DFT results

Formula; Symmetry; System; Method; Remark; Highest Γ-point phonon frequency [cm-1]; lab value
Sn2ZnNi; P-3m1; -3% biaxial strain in the (0001) plane; SevenNet-l3i5 (machine-learned potential); without LO-TO splitting; 198; -
wurtzite InSb; P63mc; -; PBE; without LO-TO splitting; 165; InSb (zinc blende, F-43m): highest zone-centre phonon 180 cm⁻¹ (Raman spectroscopy)
Ba2ZrTiO6; Fm-3m; -; LDA; without LO-TO splitting; 793; -
ordered PbS0.5Se0.5; R-3m; +1.5% biaxial strain in the (0001) plane; PET-MAD-S 1.6 (machine-learned potential); without LO-TO splitting; 186; -
CGeSi10; Cm; -; PET-OMat-S (machine-learned potential); without LO-TO splitting; 623; -
ordered Ge0.2Si0.8C; R3m; -; PET-MAD-S 1.6 (machine-learned potential); without LO-TO splitting; 906; -
ZrHfCN; Pm; -; PET-OMat-S (machine-learned potential); without LO-TO splitting; 649; -
half-Heusler SnAuLu; -; at 2 GPa; MACE-MPA-0 (machine-learned potential); without LO-TO splitting; 145; -
ZrO2; P42/nmc; -; PBE; without LO-TO splitting; 621; highest zone-centre phonon 648 cm⁻¹ (tetragonal, powder, Raman spectroscopy)
VGeSi; I4mm; -; PET-OMat-S (machine-learned potential); without LO-TO splitting; 311; -
ordered Sc0.8In0.2N; R-3m; -; PBE; without LO-TO splitting; 624; -
ordered AlSb0.75P0.25; P-43m; -1% biaxial strain in the (001) plane; PET-OMat-S+D3(BJ) (machine-learned potential); without LO-TO splitting; 377; -